Calculated properties

NiMo2W3 (space group Amm2, no. 38), (110)-oriented surface, 7.8 Å film / HISS / calculated bandgap 0.00 eV
tetragonal VLaO4 / HSE06 / a-axis length 7.459 Å / lattice parameter c 6.517 Å / crystallographic density Dx 4.650 g/cc / mean nearest-neighbour (NN) spacing 1.832 Å / average distance from La to its 8 nearest neighbors 2.509 Å; vs measured: a = 7.457, c = 6.548 Å (powder)
MoCo2Ni (space group I-4m2), (100) surface, 3.5 Å film / GGA-PBEsol / work function Φ 4.75 eV
Sb2AsS2 (space group C2/m, no. 12), substitutional Ca impurity at the Sb site (CaSb) (3-fold site), 1 in 12 / LDA (remark: doubtful: it includes the strain energy of another functional's geometry) / substitutional energy -2.43 eV